First-principles data

revPBE run on Al₄P₃As in Cm, -3.6% uniaxial strain along [010], other dimensions held finished: directionally averaged hole effective mass (harmonic mean) = 0.334 m₀
r²SCAN run on NbRh in Pmma, -2% uniaxial strain along [010] finished: mean density of states in a window of roughly ±0.2 eV centred on E_F = 0.902 states/eV per atom, average band velocity magnitude at E_F = 4.394 10⁵ m/s, σ (uniaxial, tension positive) = -7.309 GPa
PBE run on ZrGe₂SiO₈ in C2 finished: mean bond length between the Zr site and its 4 nearest neighbours = 1.966 Å
PBEsol run on Pt₂Co₃Re₃ in P6̄m2 finished: net spin moment = 0.3 μB per atom
PBE run on Sc₂LaS₄Br in P4/mmm finished: cell volume per atom = 30 A^3/atom
MACE-MPA-0 (machine-learned potential) run on Zn2SeS in P3m1, P3m1 order with 38% unlike pairs finished: formation energy = -0.8 eV atom⁻¹
PBE run on Sn₂GaCuO₆ in R3 (remark: doubtful: it includes the strain energy of another functional's geometry) finished: formation energy = -1.2 eV atom⁻¹
PET-OMAD-S (machine-learned potential) run on Ruddlesden-Popper TiSr₂O₄ (remark: without LO-TO splitting) finished: highest-frequency Γ mode without LO–TO splitting = 544 cm^-1; vs expt.: highest zone-centre phonon = 578 cm⁻¹ (powder, Raman)
HSE06@PBE run on baddeleyite-type TaNO, +1.6% biaxial strain in the (010) plane, other dimensions held finished: theoretical bandgap = 3.3 eV; vs expt.: unstrained TaNO (P21/c): band gap = 2.4 eV (powder, diffuse reflectance)
PBE run on PdAu7 in Cmmm finished: mean density of states in a window of roughly ±0.2 eV centred on E_F = 0.323 states/eV per atom
PBEsol run on Pb2Mg2S3Se in P3m1 finished: average electron effective mass = 0.63 m₀
PBE run on CdZnSe2 in R-3m finished: average band velocity magnitude at E_F = 4.166 10⁵ m/s